Calculated properties

formula, space group, case, method, remark, result, measured
tetragonal MgPd4Zn2Ga, P4/mmm, -, PBEsol, -, formation energy -0.6 eV/atom, -
Mg2Al2S2Se3, P-3m1, -, MGGAC, -, electron effective mass 0.42 m_e, -
tetragonal Mg2AgGaTe4, I-42m, "+4.5% uniaxial strain along [001], other dimensions held", HSE06, -, lowest optical phonon at the zone centre (negative if imaginary) 45.51 cm⁻¹, -
cubic TaMn4Ru, F-43m, "+2% biaxial strain in the (111) plane, other dimensions held", HSE06, doubtful: the cell isn't fully relaxed, lowest optical phonon at the zone centre (negative if imaginary) 143.2 cm⁻¹, -
Be4Te3Se, Amm2, -, r2SCAN, -, theoretical band gap 2.2 eV, -
MnNb2Rh3, P4/mmm, -, r²SCAN+rVV10, not the ground state, theoretical band gap 0.0 eV, -
HgCd2Zn3Te6, P3m1, -, HSE06, -, formation energy -0.5 eV/atom, -
cubic LiTaOsSn, F-43m, -, PBEsol, -, bulk modulus 191 GPa, -
tetragonal Ti3RuCd2, P4/mmm, -, r²SCAN-L, -, magnetic moment 0.1 μB/atom, -
tetragonal NaAlS2, I-42d, -, r2SCAN, without LO-TO splitting, highest zone-center phonon 451 cm-1, -
tetragonal BaCu2O2, I4_1/amd, at 9 GPa, B3LYP, -, theoretical smallest direct gap 3.271 eV, -
orthorhombic WSi3C4, Amm2, "-4.5% biaxial strain in the (001) plane, other dimensions held", PBEsol, -, theoretical band gap 0.0 eV, -
monoclinic Sc2TiPd3, P2/m, -, HSE06, -, density of states within about 0.4 eV of the Fermi level 0.561 states/eV per atom, -
rhombohedral InAl4Sb5, R3m, -, HSE06, -, theoretical smallest direct gap 1.482 eV, -
orthorhombic Rh2CdHg3, Cmmm, -, r2SCAN, without LO-TO splitting, highest zone-center phonon 160 cm-1, -
orthorhombic SiO2, Ibam, -, r²SCAN+D4, without LO-TO splitting, highest zone-center phonon 1236 cm-1, SiO2 (P42/mnm): highest zone-centre phonon 966.2 cm⁻¹ (Raman)
In3Al2N3P2, R3m, -, PET-OMat-S (machine-learned potential), -, elastic constant C44 29.27 GPa; Poisson's ratio (Hill average) 0.330; Vickers hardness (empirical estimate) 5.470 GPa; longitudinal speed of sound in a polycrystal 5.467 km/s; transverse speed of sound in a polycrystal 2.756 km/s; elastic Debye temperature 354.4 K, -
L12 TiCo3, Pm-3m, -2.4% biaxial strain in the (111) plane, PBEsol, -, density of states within about 0.2 eV of the Fermi level 1.308 states/eV per atom; mean Fermi velocity 2.458 10⁵ m/s; spin polarisation near the Fermi level -13.13 %; largest spin moment on one atom 0.124 μB, -
Cd4SSe3, P3m1, -, WC, -, theoretical band gap 0.5 eV, -
tetragonal GeO, I4/m, -, vdW-DF-C09, -, theoretical band gap 1.3 eV, -
triclinic CuAgIn2Se2Te2, P1, -, mBJ, -, theoretical band gap 0.7 eV, -
orthorhombic Y2PdNiAl4, Amm2, -, AM05, -, density of states within about 0.2 eV of the Fermi level 0.451 states/eV per atom, -
tetragonal Y2VAsO8, I-4m2, -, G0W0+BSE, -, binding energy of the lowest direct exciton 1.703 eV; energy of the lowest bright exciton 4.660 eV; refractive index at 589 nm with excitons 1.924, -
AuSn, P-6m2, -, N12, -, lowest optical phonon at the zone centre (negative if imaginary) 89.94 cm⁻¹, -
RbNaAg2Se2, P-3m1, -, PBEsol, -, formation energy -0.6 eV/atom, -
CsLaO2, P63/mmc, -, DD-r²SCANH+SOC, -, theoretical band gap 5.3 eV, -
trigonal V6N2O, P-31m, -, r²SCAN+rVV10, -, volume 10 Å³/atom, -
cubic ScMnFe4, F-43m, -, GAM, -, volume 15 Å³/atom, -
Cs2LiScCl6, Fm-3m, -, PET-OMAD-S (machine-learned potential), -, volume 26 Å³/atom, Cs2LiScCl6 (R-3m): volume 27.66 Å³/atom (diffraction)
tetragonal Mg3TaIr4, P4/mmm, -, SevenNet-0 (machine-learned potential), -, bulk modulus 165 GPa, -
wurtzite GaAs, P63mc, -, revTPSS, doubtful: it includes the strain energy of another functional's geometry, energy relative to the zinc blende structure 9.14 meV/atom, -
Fe3Co4Ge, P4/mmm, at 8 GPa, TASK, -, magnetic moment 2.0 μB/atom, -